Computed values

NaBO2 in R-3c by DFT-PBEsol => crystal density 2.51 g/cc; vs lab value: density = 2.464 g/cm³ (hexagonal)
Cs2LiTlF6 in Fm-3m by hybrid DFT (HSE06) => calculated band-gap energy 5.5 eV
PbV2O6 in Pnma by GW (G₀W₀@HSE06) => calculated band-gap energy 4.0 eV; vs lab value: band gap = 2.6 eV
coulsonite (FeV2O4) by r2SCAN+U => cell volume per atom 11 Å^3/atom; vs lab value: volume = 10.79 Å³/atom (diffraction)
Pb3SnO2F4 in P2_1/m by DFT-PBE => cell volume per atom 20 Å^3/atom
CuMoF8 in I-4m2 by r2SCAN+U => cell volume per atom 12 Å^3/atom
MgAl2Se4 in R-3m by hybrid DFT (HSE06) => calculated smallest direct gap 2.03 eV
LiCo3S4 in I-42m, double counting: fixed, kelvin: 600 by PBEsol+DMFT at 600 K with a fixed double counting => magnetic-ion character at the poorer band edge in DMFT, set to 0 if gapless or if a wide band determines the gap 0.0 %, DMFT average long-lived local moment per Co atom 1.0 μ_B